HfN4TiZr2 (Pmm2, no. 25), under biaxial strain of +1.5% in the (001) plane by MACE-MPA-0 (machine-learned potential) => volume 11.7 Å³ per atom
GaOs2P (P21, no. 4), in the Fe2GaP lattice by PBE => mean nearest-neighbour distance 2.290 Å, average distance from the Os site to its first coordination shell 2.329 Å
ScLuTa2O8 (P2) by PBEsol => hole conductivity effective mass (directional harmonic mean) 2.304 m₀
Hg7S4Se3 (R3m) by LAK => computed energy band gap 0.00 eV
CuS (P42/mmc), at 5 GPa by PBE => volume 17.3 Å³ per atom; vs expt.: CuS (P63/mmc) at ambient pressure: volume 16.97 Å³/atom (diffraction)
LaRuSi (P4/nmm, no. 129), under biaxial strain of -4.5% in the (001) plane by PBEsol => volume 19.9 Å³ per atom; vs expt.: unstrained LaRuSi (P4/nmm): volume 20.92 Å³/atom (diffraction)
BaAl4 (I4/mmm), at 2 GPa by PBE+D3(BJ) => mean density of states in a window of roughly ±0.2 eV centred on E_F 0.239 states/eV per atom
CrGeTe2 (Pnnm, no. 58), under biaxial strain of +1.6% in the (001) plane by BLYP => computed energy band gap 0.00 eV
K2CoSe2O6 (C2/m) by PBE+U => cell length a 9.736 Å, b-axis lattice constant 5.580 Å, lattice parameter c 7.067 Å, conventional-cell β 116.9 deg
ordered In0.5Ga0.5S, atomically thin sheet, both in-plane lattice constants changed by +3% by PW91 (remark: doubtful) => conduction band minimum below the vacuum level 4.73 eV
AlAs2In2Sb (Imm2, no. 44) by PET-OMAD-S (machine-learned potential) => E_form -0.18 eV atom⁻¹
LaTi2BiO6 (R32), +1.6% biaxial strain in the (0001) plane by r2SCAN => mean density of states in a window of roughly ±0.2 eV centred on E_F 0.338 states/eV per atom
ordered Ga0.75Al0.25As (Pm, no. 6), under biaxial strain of +1% in the (001) plane by PBEsol => cell length a 7.009 Å, b-axis lattice constant 4.055 Å, lattice parameter c 13.15 Å, density ρ 4.761 g cm⁻³, mean nearest-neighbour distance 2.473 Å, shortest center-to-vertex distance in the Ga coordination polyhedron 2.473 Å
GeN8Si2Sn3 (Pm, no. 6), under biaxial strain of +1.2% in the (001) plane by MACE-MPA-0 (machine-learned potential) => volume 14.0 Å³ per atom
NaO6ScZr2 (I-42m, no. 121) by PBE => hole conductivity effective mass (directional harmonic mean) 1.299 m₀
MoN2Ta (P-6m2, no. 187) by r2SCAN => computed energy band gap 0.00 eV